Crystal	Symmetry	Case	Method	Result	experimental value
AlO₈Pt₂Sb	Imm2	-	a learned potential, Reuss's bound at 300 K, on a structure that the potential relaxed and DFT didn't	K_R (300 K, MLIP) 244.1 GPa	-
SrHgSn	P63mc	-	DFT-r2SCAN	volume 29.3 A^3/atom	-
Pd2Cu3Zn4In	R-3m	-	DFT-r2SCAN	total magnetic moment per atom 0.00 μ_B/atom	-
HfTaZn₄ intermetallic	F4̄3m	-	DFT-r2SCAN	mass per unit volume 11.22 g/cc; E_coh 3.56 eV per atom; DOS at E_F 0.519 per eV per atom	-
HgSO4	Pmn21	-	DFT-HSE06	total magnetic moment per atom 0.00 μ_B/atom	-
MgWO4	C2/m	-	r2SCAN+rVV10	formation enthalpy -2.63 eV per atom	MgWO4 (P2/c): formation enthalpy -345.2 kcal/mol (298 K)
KSbTe₂	R3̄m	temperature: 600, bands: hse06, doping: 20	Boltzmann transport at a constant relaxation time (r2SCAN's bands fitted to HSE06's, with spin-orbit coupling)	n-type Seebeck coefficient S (CRTA, n = 10²⁰ cm⁻³, T = 600 K) -88 μV K⁻¹; conductivity effective mass at an electron concentration of 10²⁰ cm⁻³ and 600 K 0.29 m0; Fermi surface complexity factor at 600 K for an electron concentration of 10²⁰ cm⁻³ 1.2; (S²σ)_max for electron doping (CRTA, τ = 10 fs, T = 600 K) 8.9 μW/(cm K²); maximum n-type power factor along the best axis at 600 K (τ = 10 fs) 13.3 μW/(cm K²); thermoelectric power factor (PF) anisotropy ratio, best/worst axis, with electron doping optimized for the best axis (T = 600 K) 50.0	-
Br₅Cd₂Cs₃I₂	I4/mmm	-	HSE06, on the structure from r2SCAN+rVV10, of the electrons alone, at long wavelengths	n (HSE06) 1.866; birefringence Δn calculated with HSE06 0.014	-
magnesium zinc telluride (MgZnTe₂)	I4̄2d	-	r2SCAN+rVV10	formation enthalpy -0.77 eV per atom	-
tantalum niobium oxide (TaNb₂O₃)	P4/mmm	compare: mixture	RPBE	RPBE equilibrium volume 12.87 A^3/atom; E_form (GGA-RPBE) -1.839 eV per atom	-
Dy₄Ge₃S₁₂	R3c	temperature: 300	Boltzmann equation in r2SCAN	orientation-averaged phonon thermal conductivity at room temperature from r²SCAN Boltzmann transport calculations 0.53 W/m-K; lowest principal lattice thermal conductivity at room temperature from the phonon Boltzmann equation with r2SCAN force constants 0.41 W/m-K; κ_ph anisotropy ratio (max/min, 300 K, r2SCAN-BTE) 1.85; r2SCAN average phonon linewidth-to-frequency ratio at room temperature 3.3 %; wave-like tunneling fraction of the lattice thermal conductivity at room temperature calculated with r2SCAN 44 %	-
Cl₂I₂S	P2/c	-	rev-vdW-DF2	formation enthalpy -0.12 eV per atom	-
BiScO3	Pnma	temperature: 300	Boltzmann equation in r2SCAN	orientation-averaged phonon thermal conductivity at room temperature from r²SCAN Boltzmann transport calculations 2.74 W/m-K	-
KVMoO6	Pnma	-	r2SCAN+rVV10	total magnetic moment per atom 0.00 μ_B/atom	-
orthorhombic lithium magnesium nitride	-	-	DD-r2SCANH	calculated band gap 4.36 eV	LiMgN (alloy, Fm-3m): band gap 3.2 eV (photoacoustic spectroscopy)
calcium gallium aluminum oxide (Ca₄Ga₃Al₃O₁₃)	P4̄3n	-	DFT-r2SCAN	volume 15.3 A^3/atom	-